DFT results

Task: estimate the DFT-HSE06 result for AgPt5 (C2/m) (remark: without LO-TO splitting).
Answer: maximum zone-center phonon frequency (no LO-TO splitting) 209 cm⁻¹

Task: estimate the MACE-MPA-0 (machine-learned potential) result for MgZn3Zr4Rh4 (I4mm).
Answer: transverse sound velocity v_t of the polycrystalline aggregate 2.498 km s⁻¹ and Debye temperature Θ_D from the average sound velocity 324.0 K

Task: estimate the HSE03+SOC result for Br2 Cs1 F1 Sn1 (No. 11) (pressure: 1.5 GPa).
Answer: wavenumber of the lowest-lying optical phonon at the Brillouin zone centre (negative if imaginary) 19.29 cm⁻¹

Task: estimate the r2SCAN+D3(BJ)-ATM result for LiNbO2 (P63/mmc) (-1% uniaxial strain along [11-20]) (remark: without LO-TO splitting).
Answer: maximum zone-center phonon frequency (no LO-TO splitting) 726 cm⁻¹

Task: estimate the DFT-HSE06 result for Cu3Ga2 (C2/m).
Answer: DOS near E_F (about ±0.2 eV) 0.231 states/eV per atom

Task: estimate the GW (G0W0@r2SCAN) result for Cd1 Pb6 Se7 (No. 139) (-0.5% biaxial strain parallel to (110)) (remark: doubtful: the step to a band edge, which was taken from another method's bands, may not hold here).
Answer: calculated band gap 0.9 eV

Task: estimate the DFT-HSE06 result for Fr1 Sc1 Te2 (No. 194) (remark: without LO-TO splitting).
Answer: maximum zone-center phonon frequency (no LO-TO splitting) 246 cm⁻¹

Q: What does TPSS give for Cd1 S3 Te2 Zn4 (No. 44) (remark: doubtful: it includes the strain energy of another functional's geometry)?
A: The formation energy from the elements is -0.6 eV/atom.

Task: estimate the rev-vdW-DF2 result for N4 Ta2 Ti1 W1 (No. 156).
Answer: DOS near E_F (about ±0.2 eV) 0.269 states/eV per atom

Task: estimate the DFT-PBEsol result for NiCuAl2 (P4/mmm) (on the lattice of NiPtAl2) (remark: without LO-TO splitting).
Answer: maximum zone-center phonon frequency (no LO-TO splitting) 318 cm⁻¹

Q: What does LAK give for In1 Mg1 Pd1 Ti1 (No. 99)?
A: The formation energy from the elements is -0.3 eV/atom.

Q: What does DFT-HSE06 give for ScTiN (P-6m2)?
A: The atomic volume is 14 Å³ per atom.

Q: What does DFT-PBEsol give for As3 Be2 P1 Sn2 (No. 5) (+3% biaxial strain parallel to (001))?
A: The E(ε) − E(0) is 15.40 meV per atom and the mean in-plane normal stress in the tension-positive convention is 3.730 GPa.

Task: estimate the PET-OMAD-S (machine-learned potential) result for RbLiHgSe2 (I-4m2).
Answer: atomic volume 26 Å³ per atom

Task: estimate the DFT-PBEsol result for Al2 Cr3 Mn1 (No. 99).
Answer: DOS near E_F (about ±0.2 eV) 0.696 states/eV per atom

Q: What does rMS-RPBEl give for Cu2 I4 Zn1 (No. 121) ([100] axis strained uniaxially by +1%)?
A: The calculated minimum direct band gap is 1.944 eV.
Measurements on Cu2 I4 Zn1 (I-42m) find a band gap of 3.1 eV (film, optical absorption).

Q: What does rVV10 give for Bi2 S4 Sr3 Te2 (No. 166)?
A: The bulk modulus K is 40 GPa.

Q: What does PET-OMAD-S (machine-learned potential) give for In2Ga3P2Sb3 (R3m)?
A: The second-order elastic constant C44 is 22.30 GPa, the Poisson's ratio (Voigt–Reuss–Hill average) is 0.294, the Vickers hardness (empirical model) is 3.779 GPa, the longitudinal wave speed c_L in a polycrystal is 4.027 km s⁻¹, the transverse sound velocity v_t of the polycrystalline aggregate is 2.176 km s⁻¹ and the Debye temperature Θ_D from the average sound velocity is 240.4 K.

Task: estimate the DFT (LDA) result for Te1 Zn1 ([111] axis strained uniaxially by -0.8%).
Answer: atomic volume 28 Å³ per atom
Measurements on unstrained Te1 Zn1 (F-43m) find a volume of 28.08 Å³/atom (diffraction).

Q: What does DFT-r2SCAN give for Co1 La2 Sn1 (No. 160) (remark: without LO-TO splitting)?
A: The maximum zone-center phonon frequency (no LO-TO splitting) is 182 cm⁻¹.

Q: What does DFT-r2SCAN give for Li2Cu2TiS4 (I-42m)?
A: The atomic volume is 19 Å³ per atom.

Q: What does DFT-PBEsol give for Ga2 Ni2 Si1 (No. 164)?
A: The formation energy from the elements is -0.5 eV/atom.

Task: estimate the MACE-MPA-0 (machine-learned potential) result for C3 Hf1 Ta2 (No. 71).
Answer: atomic volume 12 Å³ per atom

Task: estimate the PET-OMat-S (machine-learned potential) result for Ga2 Mo1 Ta2 V1 (No. 115).
Answer: wavenumber of the lowest-lying optical phonon at the Brillouin zone centre (negative if imaginary) 69.25 cm⁻¹